Simulation summary

Within DFT-HSE06, cubic Laves phase ZrCo2 (+1.5% biaxial strain in the (001) plane) is found to have a mean atomic volume of 13 Å^3/atom. When unstrained ZrCo2 (Fd-3m) is measured, the volume is 13.89 Å³/atom (diffraction).

monoclinic Sn5PbSe8 in C2/m was studied in rVV10, where its average DOS within approximately ±0.4 eV of the Fermi level equals 0.508 states/eV per atom.

monoclinic C6NH6Br3 in P2_1/m was studied in rev-vdW-DF2, where its mean atomic volume equals 14 Å^3/atom. When it is measured, the volume is 14.00 Å³/atom (133 K, diffraction).

Within MACE-MPA-0 (machine-learned potential), Pb3Mg2Se5 in R-3m (+1% biaxial strain in the (11-20) plane) is found to have a strain energy per atom of 1.320 meV atom⁻¹ and an average of the two in-plane principal stresses (tension taken as positive) of 0.793 GPa.

rhombohedral In5P4As in R-3m was studied in DFT-HSE06, where its calculated band gap E_g equals 0.0 eV.

monoclinic Zr4MnPdP2 in Pm was studied in PBEsol+SOC, where its net spin moment equals 0.3 μ_B/atom.

half-Heusler TiCoAs in F-43m was studied in DFT-PBEsol (remark: without LO-TO splitting), where its highest-frequency Γ mode without LO–TO splitting equals 294 cm^-1.

tetragonal InScBi in P4/nmm was studied in MACE-MPA-0 (machine-learned potential), where its mean atomic volume equals 28 Å^3/atom.

A two-dimensional (2D) nanosheet of SnMgSSe (+2.25% biaxial strain in its plane) was studied in DFT-PBEsol, where its m_h* (harmonic average over directions) equals 1.210 mₑ, its strain energy per atom equals 9.456 meV atom⁻¹ and its mean normal membrane stress (tension positive) equals 1.970 N/m.

Within DFT-HSE06, cubic Cd3SnO in Pm-3m is found to have an E_form of -0.1 eV per atom.

monoclinic Rb4ZnCdPbSn in Cm was studied in MACE-MPA-0 (machine-learned potential), where its mean atomic volume equals 42 Å^3/atom.

monoclinic molybdenum diphosphide (MoP2) in C2/m (+2.4% uniaxial strain along [001], other dimensions held) was studied in OFR2, where its calculated band gap E_g equals 0.0 eV. In experiments on unstrained MoP2 (orthorhombic Cmc21), the band gap is 0 eV (metallic, no gap).